{"formula": "WTa2CN2", "sg": "Pm", "xc": "PET-OMat-S (machine-learned potential)", "softest optical mode frequency at q = 0 (negative if unstable) [cm-1]": 141.2}
{"formula": "MoWS2Te2", "sg": "Cm", "case": "under biaxial strain of +1.5% in the (100) plane", "xc": "r2SCAN+D3(BJ)", "computed bandgap energy [eV]": 0.8}
{"formula": "NbNO5", "sg": "P4/nmm", "xc": "DFT-PBEsol", "Hill shear modulus [GPa]": 74.92, "Young's modulus (Voigt–Reuss–Hill average) [GPa]": 193.4, "elastic stiffness constant C11 [GPa]": 408.9, "elastic stiffness constant C12 [GPa]": 81.91, "elastic stiffness constant C13 [GPa]": 78.51, "elastic stiffness constant C33 [GPa]": 186.0}
{"formula": "Pb2ScNbO6 (lead scandium niobate)", "sg": "Amm2", "xc": "DFT (LDA)", "V/N [A^3/atom]": 13}
{"formula": "Al5Co", "sg": "R-3c", "xc": "DFT (LDA)", "V/N [A^3/atom]": 14}
{"formula": "Ti3ZrO8", "sg": "P2/m", "case": "under biaxial strain of -1% in the (010) plane", "xc": "GFN1-xTB (tight binding)", "strain energy [meV per atom]": 1.870, "mean in-plane stress (negative in compression) [GPa]": -3.089}
{"formula": "SnCuGd", "sg": "P63mc", "case": "under uniaxial strain of +1% in the [1-100] direction", "measured": "unstrained SnCuGd (P63mc): a = 4.533, c = 7.373 Å (polycrystal, 295 K, powder X-ray diffraction)", "xc": "DFT-PBE", "cell parameter a [Å]": 4.605, "lattice constant c [Å]": 7.375, "crystal density [g/cm3]": 8.377, "mean NN distance [Å]": 2.803, "minimum distance from Cu to its nearest neighbors [Å]": 2.718, "longest Cu bond length in the first coordination shell [Å]": 3.059}
{"formula": "LuNbO4 (lutetium niobate)", "sg": "P-4m2", "xc": "PW91", "computed bandgap energy [eV]": 1.4}
{"formula": "Ga2In4P3As3", "sg": "Cm", "xc": "PET-OMAD-S (machine-learned potential)", "softest optical mode frequency at q = 0 (negative if unstable) [cm-1]": 47.35}
{"formula": "ZnO (zinc(II) oxide)", "sg": "P42/mnm", "measured": "ZnO (P63mc): volume = 11.80 Å³/atom (diffraction)", "xc": "rigid-ion Morse (force field)", "V/N [A^3/atom]": 12}
{"formula": "HgKNaTe2", "sg": "P-4m2", "xc": "AM05", "remark": "doubtful: it relaxed to a cell whose proportions differ from the given one's by over 8%", "V/N [A^3/atom]": 36}
{"formula": "RuNbPb2O6", "sg": "P4/mmm", "xc": "DFT (LDA)", "mean density of states in a window of roughly ±0.2 eV centred on EF [states/eV per atom]": 0.371, "spin polarisation of the electronic states near the Fermi level [%]": -22.37, "maximum atom-resolved spin moment [μ_B]": 0.660}